Calculated properties

Al2NP (space group R-3m) / r²SCAN / length of lattice vector a: 3.151 angstrom / unit-cell parameter c: 16.46 angstrom
AlGaInSb$_{3}$ (space group Pmm2, orthorhombic), Te substituting for Sb (site 4 of 6), site fraction 1/12 / PBEsol / length of lattice vector a: 4.460 angstrom / cell length b: 4.472 angstrom / unit-cell parameter c: 18.72 angstrom / average of the 4 shortest interatomic distances from the doping site: 2.760 angstrom / change in average atomic volume: 1.155 %
Nb$_{3}$As (space group Pm$\bar{3}$n, cubic), Ge substituting for As, 25% Ge-doped / r²SCAN / length of lattice vector a: 5.129 angstrom / average of the 12 shortest interatomic distances from the doping site: 2.867 angstrom / change in average atomic volume: 0.319 %
AlFe$_{2}$Mn (space group Immm, orthorhombic), +0.75% in-plane biaxial strain, (100)-oriented (pseudocubic {110}) / PBEsol / length of lattice vector a: 3.945 angstrom / cell length b: 3.990 angstrom / unit-cell parameter c: 5.628 angstrom
grattarolaite (Fe$_{3}$PO$_{7}$) / PBEsol (remark: not the ground state) / length of lattice vector a: 8.050 angstrom / unit-cell parameter c: 6.919 angstrom; vs experiment: a = 7.994, c = 6.855 Å (grattarolaite)
NiPtFe$_{2}$ (space group P2/m, monoclinic) / PBE / length of lattice vector a: 4.466 angstrom / cell length b: 2.668 angstrom / unit-cell parameter c: 4.524 angstrom
Sn$_{2}$CGe (space group R3m, rhombohedral), Nb substituting for Sn (3-fold site), site fraction 1/14 / PBEsol / length of lattice vector a: 3.852 angstrom / unit-cell parameter c: 19.93 angstrom / average of the 3 shortest interatomic distances from the doping site: 2.150 angstrom / change in average atomic volume: -2.027 %
CoFeB$_{2}$ (space group I$\bar{4}$m2, tetragonal), Cu substituting for Co, 25% Cu-doped / PBEsol / length of lattice vector a: 2.918 angstrom / unit-cell parameter c: 14.58 angstrom / average of the 7 shortest interatomic distances from the doping site: 2.183 angstrom / change in average atomic volume: 0.772 %
anti-ThCr2Si2-type BiLa$_{2}$O$_{2}$ / PBE / length of lattice vector a: 4.093 angstrom / unit-cell parameter c: 14.30 angstrom / calculated density: 7.193 g/cm3 / average nearest-neighbor distance: 2.651 angstrom / minimum nearest-neighbour distance: 2.380 angstrom; vs experiment: a = 4.084 Å (powder)
ThRhGa (space group P-62m), Zr substituting for Th, 11.1% Zr / r²SCAN / length of lattice vector a: 7.166 angstrom / unit-cell parameter c: 4.035 angstrom / average of the 11 shortest interatomic distances from the doping site: 3.053 angstrom / change in average atomic volume: -1.732 %
ordered W$_{0.5}$Mo$_{0.5}$O$_{3}$ (space group P4cc, tetragonal), Ta substituting for W, site fraction 1/4 / PBEsol / length of lattice vector a: 5.329 angstrom / unit-cell parameter c: 7.921 angstrom / average of the 5 shortest interatomic distances from the doping site: 1.932 angstrom / change in average atomic volume: 4.379 %
GeBiSbTe₄, two-dimensional (2D) nanosheet / PBEsol / length of lattice vector a: 4.227 angstrom / thickness between the outermost atoms: 11.03 angstrom